PBE run on CdI2-type hafnium disulfide, 2D slab, 4 monolayers finished: computed smallest direct gap = 1.982 eV
HSE06 run on In3PAsSb(100) [Imm2, orthorhombic], 4.4 Å thick film finished: computed smallest direct gap = 1.708 eV
revPBE run on rhombohedral bismuth(0001), 3.9 Å thick film finished: computed smallest direct gap = 0.565 eV [experimental value: bulk Bi (R-3m): smallest direct gap = 0.01 eV (semimetal, gap at L point, approximate)]
PBEsol+D3(BJ) run on BiSbTe3 [R3m, rhombohedral], 2D slab, 2 monolayers finished: computed smallest direct gap = 0.470 eV
HSE06@PBE run on GaNbO4 [C2/m], (100) surface, 17.9 Å film finished: computed smallest direct gap = 5.489 eV
PBEsol+D3 run on Ba2PbAs2 [Cmc21] (remark: doubtful: the gap is so narrow that the bands may be crossed or inverted) finished: computed smallest direct gap = 0.500 eV
PBE run on beta-Sn3N4 [P63/m], (0001) surface, 3.4 Å film finished: computed smallest direct gap = 1.373 eV [experimental value: bulk Sn3N4 (Fd-3m): band gap = 1.6 eV (powder, soft X-ray absorption and emission spectroscopy)]
PBE run on orthorhombic bismuth selenide(001) [Pnma, orthorhombic], 17.1 Å thick film finished: computed smallest direct gap = 1.117 eV [experimental value: bulk Bi2Se3 (tetradymite, R-3m): band gap = 0.27 eV (298 K)]